{"formula": "Nb4Pd3", "sg": "P6/mmm", "xc": "PBEsol", "volume [Å³ per atom]": 16.3}
{"formula": "NbRu2Zn", "sg": "Fm-3m", "xc": "PET-OMat-S (machine-learned potential)", "volume [Å³ per atom]": 14.9}
{"formula": "MgLa2MoO6", "sg": "R-3", "xc": "PBEsol", "volume [Å³ per atom]": 12.3}
{"formula": "rock salt zirconium(III) nitride", "sg": "Fm-3m", "experimental value": "volume 11.99 Å³/atom (diffraction)", "xc": "PBEsol", "volume [Å³ per atom]": 11.8}